C1 N1 Ta1 V1 (Pmm2) was studied in MACE-MPA-0 (machine-learned potential), where its bulk elastic modulus equals 311 GPa. Within PET-OMAD-S (machine-learned potential), Al7 As5 P2 (R3m) is found to have a bulk elastic modulus of 72 GPa. Within MACE-MPA-0 (machine-learned potential), MnHgSSe (P3m1) is found to have a bulk elastic modulus of 44 GPa. FeAl (Pm-3m) was studied in PBEsol, where its bulk elastic modulus equals 191 GPa. Measurements on it find a bulk modulus of 152 GPa.